First-principles data

According to r²SCAN, Li3CO3F (space group P63mc) has an energy of formation of -2.19 eV/atom.
At the r²SCAN level, ThCe2O5 (space group R-3m) shows an energy of formation of -3.83 eV/atom.
According to r²SCAN, Be5Mn (space group P-3m1) has an energy of formation of -0.08 eV/atom.
According to r²SCAN, Ti2NiP2 (space group Pmn21) has an energy of formation of -1.17 eV/atom.
According to r2SCAN+U, CrMn2F6 (space group P21/c) has an energy of formation of -2.85 eV/atom.
At the r²SCAN level, ReGaSi (space group I4mm) shows an energy of formation of -0.27 eV/atom.
At the r²SCAN level, monoclinic cupric fluoride shows an energy of formation of -1.83 eV/atom. In the lab, CuF2 (P21/c) shows a formation enthalpy of -542.7 kJ/mol (298 K).
At the GGA-PBE level, MgPbF6 (space group R-3) shows an energy of formation of -2.51 eV/atom.
At the r2SCAN+D4 level, 2H-tantalum(IV) sulfide shows an energy of formation of -1.22 eV/atom. In the lab, it shows a formation enthalpy of -354 kJ/mol, or -1.223 eV/atom (powder, Kubaschewski's thermochemical tables).
According to r²SCAN, Co2FeAs (space group Fm-3m) has an energy of formation of -0.03 eV/atom.
According to GGA-PBE, tetragonal zircon bismuth orthovanadate has an energy of formation of -1.98 eV/atom.
According to r²SCAN, WLaC2 (space group Pnma) has an energy of formation of -0.20 eV/atom.